First-principles data

Experimentally, MgTe (P63mc) has a volume of 32.42 Å³/atom (diffraction). Calculations on wurtzite MgTe (P6₃mc) with DFT-PBEsol yield a volume per atom of 33 Å3/atom.
With DFT-PBEsol, we obtain for Sr₃La₄ (Cm) a volume per atom of 40 Å3/atom.
As measured, MnPdGe (P-62m) has a volume of 15.17 Å³/atom (diffraction). With DFT-PBEsol, we obtain for MnPdGe (P6̄2m) a volume per atom of 14 Å3/atom.
With SevenNet-0 (machine-learned potential), we obtain for LaYO3 (C2/m) a volume per atom of 15 Å3/atom.
Calculations on WIrO₄ (Cmmm) with DFT (LDA) yield a volume per atom of 11 Å3/atom.
Calculations on Bi3SbI12 (R3) with PET-OMat-S+D3(BJ) (machine-learned potential) yield a volume per atom of 42 Å3/atom.
With DFT-PBEsol, we obtain for Ga₃AlIn₂Sb₆ (Cm) (remark: doubtful: the cells may differ in a second way, such as a distortion that only some of them made, so their differences needn't come from the stated change) a volume per atom of 24 Å3/atom.
Calculations on TaW2N3 (P-62m) with PET-OMat-S (machine-learned potential) yield a volume per atom of 11 Å3/atom.
With DFT-r2SCAN, we obtain for KNaPdH₄ (I4̄m2) a volume per atom of 16 Å3/atom.
With DFT-PBE, we obtain for Cs₂PbSnBrCl₅ (P4/mmm) a volume per atom of 38 Å3/atom.
Calculations on CoNiAl2 (Pmm2) with PET-OMat-S (machine-learned potential) yield a volume per atom of 12 Å3/atom.
With DFT-PBE, we obtain for ZrSe₂ (Pca2₁) a volume per atom of 24 Å3/atom.
With DFT-PBEsol, we obtain for W₂MoSi₆ (C222) a volume per atom of 13 Å3/atom.
Calculations on In₂AlGaAs₃Sb (Pm) with DFT-PBEsol yield a volume per atom of 27 Å3/atom.
With DFT-PBEsol, we obtain for MoSnSi (P3₂12) a volume per atom of 16 Å3/atom.
When ZnSe (P63mc) is measured, the volume is 22.39 Å³/atom (diffraction). Calculations on wurtzite ZnSe (P6₃mc) with DFT-PBEsol yield a volume per atom of 22 Å3/atom.